Computed values

Calculations on In<sub>5</sub>BN<sub>6</sub> (space group P31m, trigonal) with LDA yield a D<sub>calc</sub> of 7.099 g/cm3, an avg. NN distance r<sub>NN</sub> of 1.892 angstrom, a cell parameter a of 5.792 angstrom, a c of 5.385 angstrom and a mean distance between the boron site and the 4 closest atoms of 1.614 angstrom.
Calculations on a two-dimensional structure of ordered SnS<sub>0.5</sub>Se<sub>0.5</sub> with PBE (remark: doubtful: the k-points may have missed a band edge, or a crossing of bands) yield an ionization energy of 4.26 eV.
With PET-OMat-S (machine-learned potential), we obtain for In<sub>4</sub>ScBAs<sub>5</sub>N (space group P3m1, trigonal) (remark: without LO-TO splitting) a highest optical phonon frequency at Γ of 998 cm-1.
Calculations on ordered Ba<sub>0.5</sub>Sr<sub>0.5</sub>WO<sub>4</sub> (space group I-4, tetragonal) with PET-OMat-S (machine-learned potential) yield a mean atomic volume of 16.5 Å^3/atom.
Calculations on Li<sub>2</sub>VSe<sub>2</sub> (space group P-4m2, tetragonal) with PET-OMat-S (machine-learned potential) yield a mean atomic volume of 21.4 Å^3/atom.
Calculations on CsCl-type ZrPd with LDA yield a mean atomic volume of 17.6 Å^3/atom.
Calculations on ordered Mg<sub>0.75</sub>Zn<sub>0.25</sub>Se (space group Cm, monoclinic) with LDA yield a hole eff. mass (directional harmonic avg.) of 0.392 mₑ.
With rSCAN, we obtain for TiIr<sub>2</sub>NbO<sub>8</sub> (space group Cmmm, orthorhombic) (at 12 GPa) a density of states N(E) averaged over approximately E<sub>F</sub> ± 0.4 eV of 0.263 states/eV per atom.
With SevenNet-0 (machine-learned potential), we obtain for ThTe<sub>2</sub> (space group Pnma, orthorhombic) (remark: without LO-TO splitting) a highest optical phonon frequency at Γ of 136 cm-1.
With HSE06, we obtain for Sr<sub>2</sub>GaSbO<sub>6</sub> (space group P4/mmm, tetragonal) a calculated E<sub>g</sub>^dir of 2.518 eV.
With PBEsol, we obtain for hexagonal Ti3ReS8 (space group P-6m2) (at 0.5 GPa) a net magnetization of 0.02 μB per atom.
Calculations on HfTi2NbN4 (space group P2/m) with LDA (remark: doubtful: it includes the strain energy of another functional's geometry) yield an E<sub>f</sub> of -1.97 eV atom⁻¹.
Calculations on In<sub>3</sub>PAs<sub>2</sub> (space group P3m1, trigonal) (+3% biaxial strain in the (0001) plane) with RPBE yield a mean atomic volume of 31.2 Å^3/atom.
Calculations on PdCo<sub>2</sub>Si<sub>6</sub> (space group P-3m1, trigonal) (-3% biaxial strain in the (10-10) plane) with PET-OMAD-S (machine-learned potential) yield an E<sub>strained</sub> − E<sub>unstrained</sub> of 17.05 meV atom⁻¹ and an avg. in-plane stress (+ = tension) of -6.476 GPa.
Calculations on Ag<sub>6</sub>AsPS<sub>6</sub> (space group R3, rhombohedral) (-1.2% uniaxial strain along [0001]) with r2SCAN yield a calculated energy band gap of 1.42 eV.
Calculations on LaYCu<sub>2</sub>Sb<sub>4</sub> (space group P4mm, tetragonal) (+2.4% uniaxial strain along [100]) with r2SCAN yield a density of states N(E) averaged over approximately E<sub>F</sub> ± 0.2 eV of 0.325 states/eV per atom, an E<sub>strained</sub> − E<sub>unstrained</sub> of 4.021 meV atom⁻¹ and a uniaxial stress σ (positive in tension) of 2.019 GPa.
Calculations on m-ZrO<sub>2</sub> (-1.5% biaxial strain in the (001) plane) with BLYP yield an electron effective mass m* of 1.48 mₑ.
With PBE, we obtain for a two-dimensional structure of ordered SnSe<sub>0.25</sub>S<sub>1.75</sub> a hole eff. mass (directional harmonic avg.) of 0.500 mₑ.
With PBEsol, we obtain for ordered Mg<sub>0.25</sub>Cd<sub>0.5</sub>Zn<sub>0.25</sub>S (space group R3m, rhombohedral) a mean atomic volume of 22.8 Å^3/atom.
Calculations on MnCoPt<sub>3</sub>Pd<sub>3</sub> (space group P-4m2, tetragonal) (-3.6% uniaxial strain along [001]) with PET-OMat-S (machine-learned potential) yield an E<sub>strained</sub> − E<sub>unstrained</sub> of 6.670 meV atom⁻¹ and a uniaxial stress σ (positive in tension) of -3.885 GPa.
Calculations on perovskite CsCdF3 (+1% [110] uniaxial strain) with PBE0@PBE yield a calculated E<sub>g</sub>^dir of 7.465 eV.
With BLYP, we obtain for Mo2RuCoSi2 (space group Pmmm) a density of states N(E) averaged over approximately E<sub>F</sub> ± 0.2 eV of 0.667 states/eV per atom.
Calculations on hexagonal WO<sub>3</sub> (space group P6/mmm, hexagonal) with r2SCAN yield a mean atomic volume of 15.0 Å^3/atom. Measurements on it find a volume of 14.99 Å³/atom (diffraction).
Calculations on cubic CsSnCl<sub>3</sub> with optB88-vdW yield a calculated E<sub>g</sub>^dir of 1.001 eV. As measured, it has a band gap of 2.83 eV (cubic perovskite, powder, 300 K, UV-visible diffuse reflectance).
Calculations on La<sub>2</sub>PtTiO<sub>6</sub> (space group P4/mmm, tetragonal) (at 6 GPa) with PBE+U yield a density of states N(E) averaged over approximately E<sub>F</sub> ± 0.2 eV of 0.233 states/eV per atom.
Calculations on BaAg<sub>2</sub>Pb (space group R-3m, rhombohedral) with PBE yield a density of states N(E) averaged over approximately E<sub>F</sub> ± 0.2 eV of 0.307 states/eV per atom and an average electron speed at the Fermi level of 6.792 10⁵ m/s.
With PBEsol, we obtain for Fe<sub>7</sub>W (space group Im-3m, cubic) a density of states N(E) averaged over approximately E<sub>F</sub> ± 0.2 eV of 0.599 states/eV per atom, a spin polarization ratio near the Fermi energy of 6.64 % and a highest spin moment of any atom of 2.410 μ_B.
With PBE, we obtain for ZnCdSeTe (space group Pmm2) a mean atomic volume of 29.6 Å^3/atom.
Calculations on ordered In<sub>0.2</sub>Ga<sub>0.2</sub>Al<sub>0.6</sub>P (space group Imm2, orthorhombic) (-2.4% biaxial strain in the (010) plane) with PBE+D4 yield a hole eff. mass (directional harmonic avg.) of 0.310 mₑ, an E<sub>strained</sub> − E<sub>unstrained</sub> of 12.60 meV atom⁻¹ and an avg. in-plane stress (+ = tension) of -4.093 GPa.
Calculations on ZrTiSi4 (space group Pmmn) (+3% biaxial strain in the (010) plane) with TPSS yield a density of states N(E) averaged over approximately E<sub>F</sub> ± 0.4 eV of 0.299 states/eV per atom.
Calculations on K2CaC2O6 (space group R-3m) (+3% biaxial strain in the (0001) plane) with HSE06@PBE yield a calculated E<sub>g</sub>^dir of 6.350 eV.
Calculations on CdSnMgO<sub>3</sub> (space group Pmm2, orthorhombic) with PBE yield an electron effective mass m* of 0.40 mₑ.